Simulation summary

1. vacancy-ordered double perovskite Cs2PtCl6 [Fm-3m], +1.6% uniaxial strain along [110]: GLLB-SC calculated band-gap energy 3.59 eV [measured: unstrained Cs2PtCl6 (Fm-3m): optical gap = 2.16 eV (powder)]
2. NiAsO<sub>2</sub> [P1, #1], spins ferromagnetic: HSE06 calculated band-gap energy 1.46 eV